Within r²SCAN, Ag1 Cu1 Y2 in P4/mmm is found to have a volume of 22 Å³/atom.

Ga3 Mn2 in P4/mmm was studied in r²SCAN, where its volume equals 15 Å³/atom.

Hf2 Si4 Ti3 in P4_12_12 was studied in r²SCAN, where its volume equals 16 Å³/atom.

S1 Si1 Zr1 in P4/nmm was studied in r²SCAN+rVV10, where its volume equals 17 Å³/atom. In the lab, it shows a volume of 16.86 Å³/atom (diffraction).

Hf7 O32 Rh1 Zr8 in P1 was studied in r²SCAN, where its volume equals 11 Å³/atom.

Co1 Hf1 Pb1 in F-43m (non-spin-polarized) was studied in r²SCAN, where its volume equals 20 Å³/atom.

LaYO2(O2) in Cm was studied in r²SCAN, where its volume equals 14 Å³/atom.

Ca8Y7Bi8ZrSe32 in C2/m was studied in HSEsol, where its volume equals 28 Å³/atom.

Within r²SCAN, Cu8 Ga7 Ir1 O16 in P1 is found to have a volume of 12 Å³/atom.

Within r²SCAN+rVV10, Au1 Br5 La4 in C2/m is found to have a volume of 33 Å³/atom.

Within r²SCAN, As1 Cr1 Na1 O5 in C2/c is found to have a volume of 11 Å³/atom.

Al2 Au7 Cd1 in P2_1 was studied in r²SCAN, where its volume equals 18 Å³/atom.